Calculated properties

- Sr2ZrTiO6 (space group P4/mmm): PBE+U calculated minimum direct band gap 2.485 eV
- Ge2As2Te5 (space group P-3m1), +1.6% biaxial strain in the (0001) plane: GW (G0W0@PBEsol) (remark: doubtful: the step to a band edge, which was taken from another method's bands, may not hold here) calculated minimum direct band gap 0.413 eV
- Al2ScTaO7 (space group Cmmm): HSEsol calculated minimum direct band gap 3.606 eV
- SrPbZr2O6 (space group P4/mmm): WC calculated minimum direct band gap 3.088 eV
- cubic Cd4Se3S (space group #215): DFT (PBEsol) calculated minimum direct band gap 0.584 eV
- monoclinic TaNbO5 (space group #12), -2% [010] uniaxial strain: DFT (PBE) calculated minimum direct band gap 2.162 eV
- orthorhombic GaAlAsSb (space group #25): HSE06@PBE calculated minimum direct band gap 0.903 eV
- Mg3S2Se (space group P-3m1), -2% biaxial strain in the (11-20) plane: GW (G0W0@PBE) calculated minimum direct band gap 4.448 eV
- Hf4Se3S5 (space group Cm), Cm order with 58% unlike pairs: rev-vdW-DF2 calculated minimum direct band gap 0.758 eV
- tetragonal cadmium indium selenide (CdIn2Se4) (space group #121), +2.4% biaxial strain in (001), no Poisson relaxation: HSE06@PBE calculated minimum direct band gap 1.464 eV [experimental value: unstrained CdIn2Se4 (pseudocubic, P-42m): smallest direct gap = 1.72 eV (300 K, optical)]
- trigonal Si3As4 (space group #159), -3.6% biaxial strain in (0001), no Poisson relaxation: HSE03 (remark: doubtful: the step to a band edge, which was taken from another method's bands, may not hold here) calculated minimum direct band gap 0.376 eV
- trigonal ScAlN2 (space group #156), under 12 GPa: PW91 calculated minimum direct band gap 3.359 eV
- trigonal MgBe2P2 (space group #164): HSE06@PBE calculated minimum direct band gap 3.588 eV
- WSeTe (space group P63mc), -0.75% biaxial strain in the (0001) plane: HSE06 hybrid DFT calculated minimum direct band gap 1.932 eV
- rock-salt strontium selenide (space group #225): GW (G0W0@PBE) calculated minimum direct band gap 4.185 eV [experimental value: smallest direct gap = 4.47 eV (NaCl structure, 2 K, at X)]
- hexagonal Ga2TeSe (space group #187), -2.4% [11-20] uniaxial strain: HSE06 hybrid DFT calculated minimum direct band gap 0.949 eV [experimental value: GaTe0.5Se0.5 (alloy, monoclinic, C2/m): band gap = 1.8 eV (nanostructure, photoluminescence)]